DFT results

1. LiBi (P4/mmm), at 4 GPa: DFT (r2SCAN) (remark: doubtful; without LO-TO splitting) maximum zone-center phonon frequency (no LO-TO splitting) 296 cm⁻¹
2. 2H-silicon carbide (P63mc): DFT (PBE) (remark: without LO-TO splitting) maximum zone-center phonon frequency (no LO-TO splitting) 816 cm⁻¹; vs experiment: SiC (3C (zinc blende), F-43m): highest zone-centre phonon = 797.5 cm⁻¹ (292 K, FTIR reflectance)
3. Ni4GeSi3 (Pm): GFN1-xTB (tight binding) (remark: doubtful: it relaxed to a cell whose proportions differ from the given one's by over 8%; without LO-TO splitting) maximum zone-center phonon frequency (no LO-TO splitting) 296 cm⁻¹
4. ordered PbS0.5Se0.5 (P4/mmm): TPSS (remark: without LO-TO splitting) maximum zone-center phonon frequency (no LO-TO splitting) 95 cm⁻¹